Q: What does r2SCAN give for Ba$_2$AlTaO$_6$ (barium aluminum tantalate) (space group Fm$\bar{3}$m)?
A: The cell volume per atom is 12.7 Å^3/atom.

Q: What does PET-OMAD-S (machine-learned potential) give for the barium titanium tin oxide Ba$_2$TiSnO$_6$ (space group P4/mmm) ((001) biaxial strain, ε = +1%)?
A: The cell volume per atom is 13.5 Å^3/atom.

Q: What does non-SCC DFTB (tight binding) give for C (carbon) (space group Fd$\bar{3}$m) ((111) biaxial strain, ε = -0.75%)?
A: The cell volume per atom is 5.6 Å^3/atom.
In experiments on unstrained C (Fd-3m), the volume is 5.67 Å³/atom (323 K, diffraction).

Task: estimate the PET-OMAD-S (machine-learned potential) result for the tantalum molybdenum titanium silicide Ta$_2$MoTiSi$_4$ (space group Pmm2).
Answer: cell volume per atom 15.0 Å^3/atom

Task: estimate the PBEsol result for Rb$_2$CuCl$_4$ (rubidium tetrachlorocuprate(II)) (space group Cmce) ((001) biaxial strain, ε = +2%).
Answer: cell volume per atom 28.1 Å^3/atom
When unstrained Rb2CuCl4 (Cmce) is measured, the volume is 28.70 Å³/atom (diffraction).

Task: estimate the PET-MAD-S 1.6 (machine-learned potential) result for the hafnium niobium molybdenum carbide Hf$_2$Nb$_2$Mo$_2$C$_5$ (space group Cm) ((001) biaxial strain, ε = -1.6%).
Answer: cell volume per atom 12.0 Å^3/atom

Task: estimate the PBE result for C54 titanium disilicide (space group Fddd) ((001) biaxial strain, ε = +1.2%).
Answer: cell volume per atom 14.5 Å^3/atom
Experimentally, unstrained TiSi2 (Fddd) has a volume of 14.14 Å³/atom (diffraction).

Task: estimate the PBE result for Zr$_4$CN$_3$ (space group Cmmm) ((001) biaxial strain, ε = +1.5%).
Answer: cell volume per atom 12.6 Å^3/atom

Q: What does PBE give for ordered Sn$_{0.5}$Ge$_{0.25}$Si$_{0.25}$ (space group P3m1)?
A: The cell volume per atom is 28.8 Å^3/atom.

Task: estimate the RPBE result for the zirconium molybdenum nitride ZrMoN$_2$ (space group P$\bar{3}$m1).
Answer: cell volume per atom 11.3 Å^3/atom

Task: estimate the PBE result for Mg2SSe (space group P3m1) (at 2 GPa).
Answer: cell volume per atom 24.0 Å^3/atom

Task: estimate the r2SCAN result for the Mg-Au-Sn compound Mg$_2$AuSn (space group F$\bar{4}$3m).
Answer: cell volume per atom 20.6 Å^3/atom

Task: estimate the PBEsol result for ordered ZnS$_{0.25}$Se$_{0.75}$ (space group P1) (Cm-ordered, unlike-pair fraction 42%) (remark: doubtful: it relaxed to a cell whose proportions differ from the given one's by over 8%).
Answer: cell volume per atom 21.5 Å^3/atom

Q: What does PBEsol give for the indium gallium aluminum phosphide In$_4$GaAl$_2$P$_7$ (space group R3m) (at 1 gigapascals)?
A: The cell volume per atom is 22.8 Å^3/atom.

Q: What does PBEsol give for Ga$_7$N$_2$P$_5$ (space group R3m) ((0001) biaxial strain, ε = +1.5%)?
A: The cell volume per atom is 17.9 Å^3/atom.

Task: estimate the LDA result for α-Sr$_3$P$_2$O$_8$ (space group R$\bar{3}$m).
Answer: cell volume per atom 12.2 Å^3/atom
Experiment gives Sr3P2O8 (R-3m) a volume of 12.76 Å³/atom (300 K, diffraction).

Task: estimate the PET-MAD-S 1.6 (machine-learned potential) result for TiW4Ru5 (space group P4/mmm).
Answer: cell volume per atom 14.7 Å^3/atom

Task: estimate the rev-vdW-DF2 result for Zn$_2$Ge$_3$Pb$_3$O$_8$ (space group P4mm).
Answer: cell volume per atom 16.7 Å^3/atom

Task: estimate the PET-OMat-S (machine-learned potential) result for AuCdSb (space group F-43m) (+1.2% uniaxial strain along [001]).
Answer: cell volume per atom 25.1 Å^3/atom

Task: estimate the GFN1-xTB (tight binding) result for PtS$_2$ (platinum disulphide) (space group P$\bar{3}$m1) ((0001) biaxial strain, ε = +0.8%).
Answer: cell volume per atom 16.2 Å^3/atom
In experiments on unstrained PtS2 (P-3m1), the volume is 18.26 Å³/atom (diffraction).

Q: What does LDA give for In$_2$AlNAs$_2$ (space group P3m1) (at 4.5 gigapascals)?
A: The cell volume per atom is 20.0 Å^3/atom.

Task: estimate the PET-MAD-S 1.6+D3(BJ) (machine-learned potential) result for Sn3S5Se (space group P3m1) (at 0.5 GPa).
Answer: cell volume per atom 23.0 Å^3/atom

Q: What does rSCAN give for the Hf-Ir compound Hf$_3$Ir (space group P6$_3$/mmc) (at 5 gigapascals)?
A: The cell volume per atom is 18.6 Å^3/atom.

Q: What does r2SCAN give for NbVO5 (space group Cm) (-2.4% biaxial strain in the (001) plane)?
A: The cell volume per atom is 12.9 Å^3/atom.

Q: What does SevenNet-0 (machine-learned potential) give for CdZnSeTe (space group Pm)?
A: The cell volume per atom is 29.7 Å^3/atom.

Q: What does PET-OMat-S (machine-learned potential) give for potassium hexafluorobismuthate (KBiF6) (space group P4_2/mcm, #132) (at 4 GPa)?
A: The cell volume per atom is 16.4 Å^3/atom.
In the lab, KBiF6 (P-4c2) at ambient pressure shows a volume of 17.33 Å³/atom (diffraction).

Task: estimate the SevenNet-0 (machine-learned potential) result for the barium strontium zirconium oxide BaSrZr$_2$O$_6$ (space group P4/mmm) ((001) biaxial strain, ε = -1.5%).
Answer: cell volume per atom 14.8 Å^3/atom

Q: What does r2SCAN give for ordered TaAs$_{0.5}$P$_{0.5}$ (space group Imm2)?
A: The cell volume per atom is 16.6 Å^3/atom.

Task: estimate the AM05 result for Pb2ZrSnO6 (space group Fm-3m) (at 7.5 GPa).
Answer: cell volume per atom 13.3 Å^3/atom

Task: estimate the MEAM (force field) result for B1 niobium(IV) carbide (at 1.5 gigapascals).
Answer: cell volume per atom 11.8 Å^3/atom
When NbC (Fm-3m) at ambient pressure is measured, the volume is 11.16 Å³/atom (diffraction).

Q: What does PBEsol give for Ge3SiO8 (space group P2/m) (+1.6% biaxial strain in the (010) plane)?
A: The cell volume per atom is 9.3 Å^3/atom.

Q: What does rigid-ion Morse (force field) give for ordered Mg$_{0.2}$Zn$_{0.8}$O (space group Cm) ((100) biaxial strain, ε = +0.5%)?
A: The cell volume per atom is 11.8 Å^3/atom.